Computed values

Task: estimate the HSE06 result for RbK2Cu3P2 (R-3m, #166).
Answer: calculated direct gap Eg^dir 2.08 eV

Task: estimate the r2SCAN result for CsAgF6 (R-3, #148).
Answer: calculated direct gap Eg^dir 2.05 eV

Q: What does r2SCAN give for Ag2WO4 (Pmn2_1, #31)?
A: The calculated direct gap Eg^dir is 1.69 eV.
In the lab, Ag2WO4 (Fd-3m) shows a band gap of 3.21 eV (powder, diffuse reflectance).

Q: What does HSE06 give for UO2F2 (R-3m, #166)?
A: The calculated direct gap Eg^dir is 4.99 eV.

Task: estimate the rev-vdW-DF2 result for orthorhombic BaBr2 (Pnma, #62).
Answer: calculated direct gap Eg^dir 4.14 eV

Task: estimate the HSE06 result for Ca4Bi2O (I4/mmm, #139).
Answer: calculated direct gap Eg^dir 1.76 eV

Task: estimate the HSE06 result for CsTiOF3 (P-62m, #189).
Answer: calculated direct gap Eg^dir 4.54 eV

Task: estimate the HSE06 result for lautite (CuAsS) (Pnma).
Answer: calculated direct gap Eg^dir 0.95 eV

Task: estimate the HSE06 result for RbK2As (Fm-3m, #225).
Answer: calculated direct gap Eg^dir 1.48 eV

Q: What does HSE06 give for Pb2PoSe (Fd-3m)?
A: The calculated direct gap Eg^dir is 0.60 eV.

Q: What does HSE06 give for CsLiZnSe2 (I-4m2, #119)?
A: The calculated direct gap Eg^dir is 3.07 eV.

Task: estimate the HSE06 result for wurtzite MgTe (P63mc).
Answer: calculated direct gap Eg^dir 3.37 eV
Measurements on it find a band gap of 3.49 eV (β, wurtzite, direct).

Q: What does HSE06 give for CsKHfCl6 (P6_3mc, #186)?
A: The calculated direct gap Eg^dir is 5.53 eV.

Task: estimate the HSE06 result for SrP3 (C2/m, #12).
Answer: calculated direct gap Eg^dir 0.26 eV

Task: estimate the HSE06 result for K3TlF4 (R3m).
Answer: calculated direct gap Eg^dir 5.22 eV

Q: What does HSE06 give for brucite Mg(OH)2 (P-3m1)?
A: The calculated direct gap Eg^dir is 6.45 eV.